Calculated properties

## NaCl-type gadolinium nitride
PET-OMat-S (machine-learned potential) results
V/N: 15.5 Å3/atom
experiment: volume = 15.62 Å³/atom (diffraction)

## monoclinic Pt2Ni2Cd3Sn3 (space group Pm)
DFT (PBE) results
V/N: 19.5 Å3/atom

## rhombohedral AgBiS2 (silver bismuth sulfide) (space group R-3m), (11-20) slab, film thickness 8.1 Å
DFT-LDA results
E_surf: 0.67 J/m2

## Ti4HgPbC2 (space group P-6m2), (11-20) surface, 4.7 Å film
DFT (PBEsol) results
computed band gap: 0.00 eV

## monoclinic Ta2NbP3 (space group C2), Ti incorporated on the Ta sublattice (site 1 of 2), 1 out of 10
DFT (PBEsol) results
electronic DOS in a window of about ±0.4 eV centered on the Fermi energy: 0.289 states/eV per atom

## YNiRh4 (space group Cmmm)
SevenNet-l3i5 (machine-learned potential) results
ΔEf: -0.33 eV per atom

## orthorhombic WMo2Si6 (space group C222)
DFT (PBEsol) results
lowest optical phonon frequency at Γ (imaginary shown as negative): 169.8 1/cm

## monoclinic Be2CdZnTe2Se2 (space group Cm)
PBE+D3(BJ) results
remark: doubtful
hole effective mass (harmonic mean over directions): 0.340 mₑ